First-principles data

Formula, Symmetry, System, Functional, Result, lab value
ordered Sn0.75Ge0.25O2, "Cm, #8", -, DFT-PBEsol, atomic volume 13.0 Å³ per atom, -
monoclinic TaBiBa2O6, -, +0.5% biaxial strain in the (001) plane, PBE0@PBE, calculated direct band gap 4.396 eV, "TaBiBa2O6 (R-3): band gap 3.2 eV (film, 40 nm, optical absorption)"